DFT results

DFT (LDA) predicts that a thin (11-20)-oriented layer of Co$_2$NiSi$_3$ (~8 Å thick ({110} of the parent cubic lattice), outermost Co replaced by Pd) has a vacuum work function of 5.0 eV.
In experiments on undoped RbHgSbSe3 (P21/c), the optical gap is 1.7 eV (roughly, at an unstated temperature, by diffuse reflectance). BLYP predicts that Al substituting for Hg in RbHgSbSe3 in P21/c (1 in 4) (remark: doubtful: the k-mesh, or the interpolation on it, may be too coarse) has a calculated width of the largest electronic gap close to E$_F$ of 0.697 eV.
vdW-DF-cx predicts that the (110) surface of tetragonal BaLa$_3$ in P4/mmm (13.1 Å thick) (remark: doubtful: it includes the strain energy of another functional's geometry) has a surface formation energy of 0.9 J m-2.
DFT (r2SCAN) gives a neutral vacancy on the Cs sublattice in cubic Cs$_2$NaAsBr$_6$ in Fm-3m (supercell of 30 atoms) a mean outward NN displacement Δr around the defect of 0.054 angstrom and a maximum host-atom displacement Δr$_{max}$ of 0.274 angstrom.
hybrid DFT (HSE06) gives the neutral Ca self-interstitial in trigonal CaLaAl$_2$Si$_2$ in P-3m1 (supercell of 24 atoms) a density of states N(E) averaged over approximately E$_F$ ± 0.4 eV of 0.301 states/eV per atom.
PET-OMAD-S (machine-learned potential) gives the (11-20) surface of rhombohedral Ti$_2$ZrMoC$_4$ in R3m (4.7 Å thick) a surface formation energy of 3.5 J m-2.
DFT-PBEsol predicts that the (100) surface of tetragonal ordered CdSe$_{0.2}$Te$_{0.8}$ in I-4m2 (6.8 Å thick) has an E$_{vac}$ − E$_{VBM}$ of 5.3 eV.
revTPSS gives monoclinic In$_3$Ga$_3$S$_2$Te$_4$ in Cm a directionally averaged hole effective mass (harmonic mean) of 0.742 mₑ.